We ran PBEsol on Pd3 Sb1 (No. 63) and found that its calculated energy band gap is 0.0 eV.
We ran HSE06 on Pd1 S5 Si2 (No. 8) and found that its calculated energy band gap is 2.4 eV.
We ran HSE06 on I1 N1 Sr2 (No. 166) and found that its calculated energy band gap is 2.8 eV.
We ran r2SCAN on C2 P1 S2 Ta5 (No. 156) and found that its calculated energy band gap is 0.0 eV.
When K1 Ni1 O4 Sn1 (No. 5) is calculated with r²SCAN+U, the calculated energy band gap is 1.2 eV.
When K2 O4 Os1 (No. 38) is calculated with r2SCAN, the calculated energy band gap is 1.3 eV.
We ran r2SCAN on C2 Re1 Sc1 (No. 62) and found that its calculated energy band gap is 0.0 eV.
When Cs1 O8 P3 (No. 1) is calculated with DD-r²SCANH with spin-orbit coupling, the calculated energy band gap is 9.7 eV.
We ran PBE0 on O6 P2 Zn1 (No. 15) and found that its calculated energy band gap is 7.6 eV.
We ran r2SCAN on Ba1 Ge2 (No. 191) and found that its calculated energy band gap is 0.0 eV. Experimentally, Ba1 Ge2 (orthorhombic, Pnma) has a band gap of 1.0 eV.
We ran r²SCAN+rVV10 on As1 Br1 Cl6 (No. 2) and found that its calculated energy band gap is 2.6 eV.
When NaFe(CN2)2 (Pnnm) is calculated with r2SCAN, the calculated energy band gap is 0.4 eV.
When Cd1 I3 Na1 (No. 69) is calculated with HSE06, the calculated energy band gap is 4.1 eV.
We ran HSE06 on Ge1 I1 Sb1 Se2 (No. 12) and found that its calculated energy band gap is 0.8 eV.
We ran vdW-DF-cx on Cu1 O3 Ta1 (No. 167) and found that its calculated energy band gap is 0.8 eV. When it is measured, the band gap is 2.23 eV (powder, diffuse reflectance).
When Na3MgNbO5 (C2) is calculated with HSE06, the calculated energy band gap is 5.3 eV.
When Cl4 Re1 (No. 64) is calculated with HSE06, the calculated energy band gap is 1.6 eV.
When Cl2 F4 Hf1 Tl2 (No. 139) is calculated with r²SCAN+rVV10, the calculated energy band gap is 4.1 eV.
We ran r²SCANh on Ba2 Bi1 I1 O3 (No. 146) and found that its calculated energy band gap is 4.6 eV.
We ran r2SCAN on BaMnFeAs2 (I-4m2) and found that its calculated energy band gap is 0.0 eV.
We ran HSE06 on AgAl3S5 (P1) and found that its calculated energy band gap is 3.8 eV.
We ran r2SCAN on Cu2 F9 Ti1 Tl1 (No. 35) and found that its calculated energy band gap is 1.3 eV.
We ran r2SCAN on Ge1 Rh2 Si1 Y1 (No. 129) and found that its calculated energy band gap is 0.0 eV.
We ran HSE06 on Ag1 Cu3 I4 (No. 215) and found that its calculated energy band gap is 2.7 eV.